First-principles data

rVV10 gives monoclinic CH5NSe2 (Pc, #7) (at 4 GPa) a volume of 11.9 Å^3/atom. HSEsol gives tetragonal Lu2Pt5Si2 (P4/mmm, #123) a volume of 16.3 Å^3/atom. r2SCAN meta-GGA gives Cu7S5SeTe (R3m) (at 6 GPa) a volume of 17.4 Å^3/atom. DFT (PBEsol) gives hexagonal Ti6IrGa2 (P-62m, #189) a volume of 16.0 Å^3/atom. PET-OMat-S (machine-learned potential) gives orthorhombic Ni4SiGe (Pmn2_1, #31) a volume of 11.4 Å^3/atom. MACE-MPA-0 (machine-learned potential) gives orthorhombic Ti4MoCo (Cmmm, #65) a volume of 15.2 Å^3/atom. PET-OMAD-S (machine-learned potential) predicts that In4GaAlN3As3 (Cm) (at 10 GPa) has a volume of 17.6 Å^3/atom. DFT (PBEsol) predicts that TiTe5 (Cmmm) has a volume of 28.2 Å^3/atom. PET-OMat-S (machine-learned potential) gives hexagonal Ni7AuIn4 (P-6m2, #187) a volume of 14.9 Å^3/atom. SOGGA11 predicts that tetragonal Pb2Cd3SeTe4 (I4mm, #107) (at 6 GPa) has a volume of 26.6 Å^3/atom. DFT (PBEsol) predicts that 3R-AgInO2 (-3% biaxial strain parallel to (11-20)) has a volume of 14.2 Å^3/atom. Measurements on unstrained AgInO2 (R-3m) find a volume of 14.63 Å³/atom (diffraction). r2SCAN meta-GGA predicts that KTlI2 (R-3m) (at 8 GPa) has a volume of 33.1 Å^3/atom. SG4 gives In3Ga4Sb4As3 (R3m) (+2.4% biaxial strain in the (0001) plane) a volume of 29.3 Å^3/atom. HSE06 hybrid DFT gives Cs2RbTaS2Se2 (Fmm2) a volume of 38.7 Å^3/atom. vdW-DF3-opt2 gives hexagonal AsS2 (P6_3/mmc, #194) a volume of 19.2 Å^3/atom. MEAM (force field) gives fcc Ir (+1.5% biaxial strain parallel to (110)) a volume of 14.5 Å^3/atom. In experiments on unstrained Ir (Fm-3m), the volume is 14.15 Å³/atom (diffraction). r2SCAN+D3(BJ) predicts that monoclinic Mg2CdSn3O6 (Cm, #8) has a volume of 17.2 Å^3/atom. r2SCAN meta-GGA gives tetragonal IrCoAl2 (P4/mmm, #123) a volume of 12.4 Å^3/atom. optB86b-vdW gives hexagonal PdZn2Al (P6_3/mmc, #194) a volume of 15.5 Å^3/atom. r2SCAN meta-GGA predicts that triclinic Lu4Sc2IrO12 (P1, #1) has a volume of 12.3 Å^3/atom. DFT (PBEsol) gives orthorhombic MgHgSeTe (Pmm2, #25) a volume of 30.6 Å^3/atom. DFT (PBEsol) gives rhombohedral Ir2CuAl4 (R-3m, #166) a volume of 14.6 Å^3/atom. rev-vdW-DF2 predicts that monoclinic AlBr2I (C2/m, #12) has a volume of 29.8 Å^3/atom. DFT (PBEsol) gives PtAu (Cmmm) a volume of 16.1 Å^3/atom.